1. Cu3Zn2Al5 in Cm, uniaxially strained by +2.4% along [001]: LDA volume per atom 14.1 Å³/atom
2. Li6ZnO4 in P42/nmc: MACE-MPA-0 (machine-learned potential) volume per atom 9.3 Å³/atom
3. WMoS2Se2 in P-6m2, +1.5% (0001) biaxial strain: PET-OMat-S+D3(BJ) (machine-learned potential) volume per atom 19.0 Å³/atom
4. MnFe2 in C2/m, uniaxially strained by -1.2% along [001]: MACE-MPA-0 (machine-learned potential) volume per atom 10.6 Å³/atom
5. Hf5SiN8 in F-43m: PET-OMAD-S (machine-learned potential) volume per atom 12.2 Å³/atom
6. ScSb3Se4Te2 in R3m, -1% (0001) biaxial strain: PBE+D3(BJ) volume per atom 26.9 Å³/atom
7. SiO2 in C2/c, +1.6% uniaxial strain along [001]: BKS (force field) (remark: doubtful: it relaxed to a cell whose proportions differ from the given one's by over 8%) volume per atom 13.4 Å³/atom [experiment: unstrained SiO2 (C2/c): volume 17.22 Å³/atom (diffraction)]
8. PtAl in P3m1: PBE volume per atom 15.5 Å³/atom
9. Ru3Ga4 in C2/m, +0.5% (100) biaxial strain: PET-MAD-S 1.6 (machine-learned potential) volume per atom 16.3 Å³/atom
10. Ga2TeSe in Cm: PET-OMat-S+D3(BJ) (machine-learned potential) volume per atom 27.3 Å³/atom
11. ZrSiO4 (zirconium silicate) in P21/c: rigid-ion Morse (force field) volume per atom 10.5 Å³/atom [experiment: ZrSiO4 (I41/amd): volume 10.94 Å³/atom (diffraction)]
12. WMo2ReS8 in P-6m2, uniaxially strained by +2% along [11-20]: GFN1-xTB (tight binding) volume per atom 17.6 Å³/atom
13. ThCr2Si2-type BaRh2As2: r2SCAN volume per atom 21.4 Å³/atom
14. BaCaPd2Si2 in Pmm2: RPBE volume per atom 24.8 Å³/atom
15. CdZnSe2 in R3m, +4.5% (0001) biaxial strain: PBEsol volume per atom 26.6 Å³/atom
16. ZrSiC2 in R3m: r2SCAN volume per atom 13.3 Å³/atom